Computed values

r2SCANh gives KBaB5O9 [P2_1/c, no. 14] (on the r2SCAN structure) a calculated band gap of 6.5 eV.

PBE0 predicts that CdCl2-type nickelous chloride has a lattice constant a of 3.491 Å and a lattice constant c of 19.877 Å. When NiCl2 (R-3m) is measured, a = 3.48 Å.

SCAN gives disilver tungstate (Ag2WO4) [Pnn2, no. 34] a calculated least direct gap of 1.97 eV. In experiments on it, the optical gap is 3.22 eV (at an unstated temperature, on a commercial sample).

CAM-B3LYP gives SmBiW2O9 [Pnma] (on the r2SCAN structure) (remark: 4f levels left out) a calculated least direct gap of 7.51 eV.

r²SCAN gives 6H-Ba3ZnSb2O9 a lattice constant a of 5.865 Å and a lattice constant c of 14.493 Å. When Ba3ZnSb2O9 (P63/mmc) is measured, a = 5.857 Å (6-layer polytype, 295 K, powder X-ray diffraction).

revTPSS gives dipotassium disilicate (K2Si2O5) [Cc, no. 9] a formation energy of -2.6 eV/atom. Experimentally, it has a formation enthalpy of -2508.7 kJ/mol, or -2.889 eV/atom (monoclinic, 298 K).

PBEsol predicts that PbAlO(BO3) [Pnma] has an elastic constant C33 of 143 GPa, an elastic constant C44 of 86.0 GPa and an elastic constant C66 of 56.9 GPa.

r²SCAN predicts that Ba2HgS5 [Pnma, no. 62] has a calculated band gap of 1.9 eV.

revPBE predicts that MgO [Fm-3m] has a bulk modulus of 141 GPa. Measurements on it find a bulk modulus of 162.8 GPa (single crystal, adiabatic, ultrasonic).

rVV10 predicts that neodymium(III) phosphate (NdPO4) [P2_1/c, no. 14] has a lattice constant a of 6.483 Å, a lattice constant b of 7.033 Å, a lattice constant c of 8.226 Å and a cell angle β of 126.35 degrees. As measured, NdPO4 (P21/c) has b = 6.95 Å (diffraction, on the paper's own axes).

r2SCANh predicts that lithium trivanadate (LiV3O8) [P2_1/m, no. 11] has a highest phonon at Γ with LO-TO splitting of 1097 cm⁻¹.

B3LYP predicts that demicheleite-(Br) (bismuth thiobromide) (remark: it relaxed far from the starting structure) has a formation energy of -0.6 eV/atom. As measured, BiSBr (Pnma) has a formation enthalpy of -168 kJ/mol (give or take 0.02, at 298 K, from decomposition pressures).